- NbOF2 (P4/mmm): MS0 formation enthalpy -2.83 eV atom⁻¹
- tetragonal PtPd3Ni4 (#139): PET-OMat-S (machine-learned potential) (remark: without LO-TO splitting) highest-frequency Γ mode without LO–TO splitting 238 cm⁻¹
- Hf2NbGa2 (P4/mbm): PET-OMat-S (machine-learned potential) formation enthalpy -0.42 eV atom⁻¹
- hexagonal NbCoGa (#189): SevenNet-0 (machine-learned potential) (remark: doubtful: it relaxed to a cell whose proportions differ from the given one's by over 8%) cell volume per atom 14.2 Å^3/atom
- orthorhombic CuSnZn2O4 (#44): DFT (LDA) density of states N(E) averaged over approximately EF ± 0.2 eV 0.236 states/eV per atom
- tetragonal RbAgHgSe2 (#119): PET-OMAD-S (machine-learned potential) formation enthalpy -0.49 eV atom⁻¹
- TiO2 (I41/a), on the lattice of NbO2: DFT-PBEsol effective mass of electrons 1.23 m_0; vs measured: unstrained TiO2 (anatase, I41/amd): electron mass 1 m_e (approximate)
- orthorhombic Ag5Zn3 (#38): PET-OMat-S (machine-learned potential) (remark: without LO-TO splitting) highest-frequency Γ mode without LO–TO splitting 173 cm⁻¹
- Sc2CoCGe (C2/m): DFT (LDA) calculated Eg 0.00 eV
- orthorhombic Pd2Rh2Cu (#63), constrained to the Ni2Pd2Cu lattice: DFT-HSE06 calculated Eg 0.00 eV
- monoclinic Pb3Be2S5 (#12): SevenNet-l3i5 (machine-learned potential) lowest q = 0 optical phonon frequency ν_opt (minus sign if imaginary) -199.5 cm⁻¹
- tetragonal Fe2CrCSn (#123), (001)-plane biaxial strain: +2%: DFT-r2SCAN total magnetic moment per atom 1.36 Bohr magnetons per atom
- orthorhombic copper gallium oxide (CuGaO2) (#33), -2.4% [001] uniaxial strain: DFT-r2SCAN energy difference ΔE with respect to the unstrained lattice 2.648 meV/atom, uniaxial stress (+ tensile, − compressive) -3.014 GPa, median optical transition energy 4.387 eV
- Mn5Ga6 (Immm): DFT-HSE06 (remark: doubtful: it relaxed to a cell whose proportions differ from the given one's by over 8%) total magnetic moment per atom 1.81 Bohr magnetons per atom
- tetragonal Zn2PbSe4 (#82): DFT (LDA) (remark: doubtful: it includes the strain energy of another functional's geometry) formation enthalpy -0.36 eV atom⁻¹
- orthorhombic YNi2B2 (#70): DFT-r2SCAN ρ_calc 6.187 g/cm³, avg. NN distance rNN 2.109 Å, unit cell dimension a 5.808 Å, unit-cell parameter b 9.066 Å, c-axis lattice parameter 9.293 Å, average Ni-site bond length (4 nearest neighbors) 1.984 Å
- NaSrHgBi (F-43m), -1.5% biaxial strain in the (001) plane: PET-MAD-S 1.6 (machine-learned potential) cell volume per atom 30.6 Å^3/atom
- rhombohedral CsNa2Sb (#160): SevenNet-0 (machine-learned potential) G_VRH 6.34 GPa, VRH Young's modulus 15.95 GPa, elastic stiffness coefficient c11 25.09 GPa, elastic stiffness coefficient c12 8.89 GPa, elastic stiffness coefficient c13 4.82 GPa, elastic stiffness coefficient c33 15.55 GPa
- tetragonal NbMn2Fe (#123): rVV10 uniaxial magnetocrystalline anisotropy constant Ku (positive for easy axis) -1.284 MJ/m³, orbital contribution to the magnetic moment of the most magnetic element 0.054 μ_B, Voigt-Reuss-Hill Poisson ratio ν_VRH 0.336, speed of sound (longitudinal, polycrystalline) 6.096 km/s, transverse sound velocity vt of the polycrystalline aggregate 3.028 km/s, Debye temperature from elastic constants 429.1 K
- tetragonal SrMoAsO2 (#123): WC density of states N(E) averaged over approximately EF ± 0.2 eV 0.362 states/eV per atom
- monoclinic Sr2GeTe4 (#11): DFT-PBEsol cell volume per atom 33.7 Å^3/atom
- rhombohedral CoCrF6 (#148): SCAN density of states N(E) averaged over approximately EF ± 0.2 eV 0.641 states/eV per atom, spin polarization P close to the Fermi level -100 %, largest local spin magnetic moment μ_spin 3.116 μ_B
- K2NiF4-type strontium orthostannate (#139), pressure: 3 GPa: DFT-HSE06 calculated Eg 4.75 eV; vs measured: Sr2SnO4 (Cmce) at ambient pressure: optical gap 4.6 eV (roughly, at an unstated temperature, by optical absorption)
- monoclinic Ca4Ni4Al (#12), (010)-plane biaxial strain: -0.75%: DFT-r2SCAN cell volume per atom 20.2 Å^3/atom
- triclinic ordered CsInAs0.75P0.25 (#1): DFT-HSE06 ρ_calc 4.876 g/cm³, avg. NN distance rNN 2.962 Å, unit cell dimension a 6.165 Å, unit-cell parameter b 8.768 Å, c-axis lattice parameter 9.540 Å, average Cs-site bond length (4 nearest neighbors) 3.590 Å
- Mg4Sc5Ni (P4/mmm), +1% uniaxial strain along [001]: DFT-PBEsol density of states N(E) averaged over approximately EF ± 0.2 eV 1.023 states/eV per atom, energy difference ΔE with respect to the unstrained lattice 0.200 meV/atom, uniaxial stress (+ tensile, − compressive) 0.359 GPa
- rhombohedral BaPbI (#166): DFT-r2SCAN (remark: doubtful: it includes the strain energy of another functional's geometry) formation enthalpy -1.40 eV atom⁻¹
- YbPd3B2 (P6/mmm): r2SCAN-L formation enthalpy -0.42 eV atom⁻¹
- orthorhombic Ti3Co5Al4 (#25): DFT-PBEsol unit cell dimension a 2.859 Å, unit-cell parameter b 4.070 Å, c-axis lattice parameter 13.07 Å, ρ_calc 5.961 g/cm³, avg. NN distance rNN 2.478 Å, shortest center-to-vertex distance in the Al coordination polyhedron 2.444 Å
- trigonal Ru3Co4Sn2 (#164), constrained to the Fe3Co4Sn2 lattice: DFT-r2SCAN calculated Eg 0.00 eV
- monoclinic ordered La4PtSeTe0.5S1.5 (#12), (100)-plane biaxial strain: -2.25%: DFT-PBEsol density of states N(E) averaged over approximately EF ± 0.4 eV 0.592 states/eV per atom, energy difference ΔE with respect to the unstrained lattice 16.53 meV/atom, average in-plane normal stress (+ tensile, − compressive) -4.765 GPa
- Hf4Pd2AgAu5 (I4mm), I4mm order with 10% unlike pairs: DFT-HSE06 density of states N(E) averaged over approximately EF ± 0.4 eV 0.212 states/eV per atom